DFT results

r2SCAN run on double perovskite WMnBa2O6 finished: site magnetic moment (max.) = 4.18 μB, saturation magnetic polarisation J_s = 0.00 T, FM stabilisation energy against the most favourable competing order = -16 meV per magnetic atom; vs expt.: ordered moment 4.5 μB (cubic double perovskite, for Mn, 2 K, neutron powder diffraction)
r2SCAN+U run on V3NbO4 (space group #3) (remark: the magnetic order is undecided) finished: site magnetic moment (max.) = 2.07 μB, saturation magnetic polarisation J_s = 0.00 T, FM stabilisation energy against the most favourable competing order = -243 meV per magnetic atom
r2SCAN+rVV10 run on Fe2Mn2O5 (space group #63) finished: site magnetic moment (max.) = 3.98 μB, saturation magnetic polarisation J_s = 0.00 T, abs(P(E_F)) = 100 %, FM stabilisation energy against the most favourable competing order = -133 meV per magnetic atom
r2SCAN run on Ni4CoSc (space group #216) finished: site magnetic moment (max.) = 1.89 μB, saturation magnetic polarisation J_s = 0.53 T, abs(P(E_F)) = 70 %, FM stabilisation energy against the most favourable competing order = 90.4 meV per magnetic atom
r2SCAN run on VTi4S5 (space group #187) finished: site magnetic moment (max.) = 1.75 μB, saturation magnetic polarisation J_s = 0.00 T, abs(P(E_F)) = 0.0 %, FM stabilisation energy against the most favourable competing order = -142 meV per magnetic atom
r2SCAN run on GaMnNi2 (space group #139) finished: site magnetic moment (max.) = 3.62 μB, saturation magnetic polarisation J_s = 1.15 T, abs(P(E_F)) = 2 %, FM stabilisation energy against the most favourable competing order = 32 meV per magnetic atom; vs expt.: GaMnNi2 (14M martensite): saturation magnetisation 0.603 T (nominal composition); GaMnNi2 (L2_1, Fm-3m): ordered moment 2.74 μB (for Mn, extrapolated to 0 K, polarised neutron scattering)
r2SCAN run on PdMnC (space group #160) finished: site magnetic moment (max.) = 2.22 μB, saturation magnetic polarisation J_s = 0.00 T, abs(P(E_F)) = 0.0 %
r2SCAN run on W2EuNaO6 (space group #225) finished: site magnetic moment (max.) = 6.78 μB, saturation magnetic polarisation J_s = 0.66 T, abs(P(E_F)) = 7 %, FM stabilisation energy against the most favourable competing order = 2 meV per magnetic atom
r2SCAN+rVV10 run on Cu13Ti5Se16 (space group I-4) (remark: the magnetic order is undecided) finished: site magnetic moment (max.) = 0.78 μB, saturation magnetic polarisation J_s = 0.02 T, FM stabilisation energy against the most favourable competing order = 0.0 meV per magnetic atom
r2SCAN run on FeSrP (space group #194) finished: site magnetic moment (max.) = 2.69 μB, saturation magnetic polarisation J_s = 0.00 T, abs(P(E_F)) = 0.0 %, FM stabilisation energy against the most favourable competing order = -80 meV per magnetic atom
r2SCAN+rVV10 run on NpOs2 (space group Fm-3m) finished: site magnetic moment (max.) = 2.38 μB, saturation magnetic polarisation J_s = 0.37 T, abs(P(E_F)) = 49 %, FM stabilisation energy against the most favourable competing order = 45 meV per magnetic atom; vs expt.: NpOs2 (Fd-3m): ordered moment 0.4 μB (polycrystal, for Np, Mössbauer hyperfine field), saturation moment per atom 0.1467 μB (bulk magnetization)
r2SCAN+U run on Ni5O8 (space group #166) finished: site magnetic moment (max.) = 1.82 μB, saturation magnetic polarisation J_s = 0.36 T, abs(P(E_F)) = 100 %